Simulation summary

Crystal & Symmetry & Case & lab value & Theory & PBEsol band gap [eV] \\
\hline
HgTi4TaF4 & R3m & compare: mixture & - & DFT (PBEsol) & 0.00 \\
rhombohedral In(OH)3 (indium hydroxide) & R3c & compare: structure & In(OH)3 (cubic, Im-3): band gap 4.99 eV (powder, UV-vis diffuse reflectance) & DFT (PBEsol) & 2.83 \\
Ta8HgSe & P4mm & compare: mixture & - & DFT (PBEsol) & 0.00 \\
hexagonal SnCuPd & P6_3/mmc & compare: mixture & - & DFT (PBEsol) & 0.00 \\
cubic Al3Sc3Fe2O12 & Ia-3d & compare: mixture & - & DFT (PBEsol) & 0.90 \\